Calculated properties

Crystal & Space group & Method & Bulk modulus [GPa] & experiment \\
\hline
Sc$_{2}$CuSi$_{2}$ & C2/m & r²SCAN & 115 & - \\
kesterite CZGSe & - & r²SCAN & 68 & - \\
cubic tantalum mononitride & - & r²SCAN & 354 & TaN (phase not stated): bulk modulus 288 GPa \\
calcite-type aluminium orthoborate & R$\bar{3}$c & r²SCAN & 227 & bulk modulus 207.2 GPa (synchrotron powder XRD in a diamond anvil cell at room temperature) \\
Mo$_{9}$NiSi$_{6}$ & I$\bar{4}$2m & r2SCAN+rVV10 & 256 & - \\
LiAgHgI$_{4}$ & I$\bar{4}$ & r2SCAN+rVV10 & 17 & - \\
Hf$_{3}$C$_{2}$S & P6$_{3}$/mmc & r²SCAN & 199 & - \\
Sr$_{3}$B$_{2}$N$_{4}$ & Pm$\bar{3}$m & r2SCAN+rVV10 & 80 & - \\
Mn$_{3}$AsH & P4/mmm & r²SCAN & 91 & - \\
TaFeB & P$\bar{6}$2m & r²SCAN & 263 & - \\
K$_{2}$VS$_{2}$F & P$\bar{3}$m1 & r²SCAN & 50 & - \\
La3ScS6 & R-3 & r2SCAN+rVV10 & 63 & - \\
Sc$_{2}$S & Pnma & r²SCAN & 87 & - \\
MgPd$_{6}$Ga & Cmmm & r²SCAN & 155 & - \\
BiAl₂S₄ & P4/nnc & r²SCAN & 25 & - \\
La$_{3}$BiTe$_{2}$ & Cmmm & r²SCAN & 56 & - \\
AgGa$_{2}$AsSe$_{2}$ & I$\bar{4}$m2 & r2SCAN+rVV10 & 64 & - \\
Mn$_{2}$CoB$_{2}$ & Cmmm & r²SCAN & 219 & - \\
MoSi2-type FeAl$_{2}$ & - & r²SCAN & 126 & - \\
Na$_{4}$AgF$_{5}$ & Immm & r²SCAN & 57 & - \\
Hf$_{2}$ZnAl$_{3}$ & R$\bar{3}$m & r²SCAN & 128 & - \\
Li$_{3}$RuO$_{4}$ & P2/c & r²SCAN & 100 & - \\
Mg$_{2}$SnSiN$_{4}$ & I$\bar{4}$2m & r2SCAN+rVV10 & 166 & - \\
Ni$_{4}$O(PO$_{4}$)$_{2}$ & P2$_{1}$/c & r2SCAN+U & 142 & - \\
Ti3TeS5 & P3m1 & r2SCAN+rVV10 & 39 & - \\
KNa$_{2}$GaS$_{3}$ & P2$_{1}$/c & r²SCAN & 28 & - \\
ScTiAs & P4/nmm & r²SCAN & 114 & - \\
ThB$_{2}$O$_{5}$ & C2/c & r²SCAN & 76 & - \\
Th$_{5}$CSb$_{3}$ & P6$_{3}$/mcm & r²SCAN & 94 & - \\
MnPdSb$_{6}$ & C2/m & r²SCAN & 52 & - \\
Ra2Sc2O5 & Pbam & r²SCAN & 105 & - \\
ErFe6Sn4Ge2 & P6/mmm & r²SCAN & 108 & - \\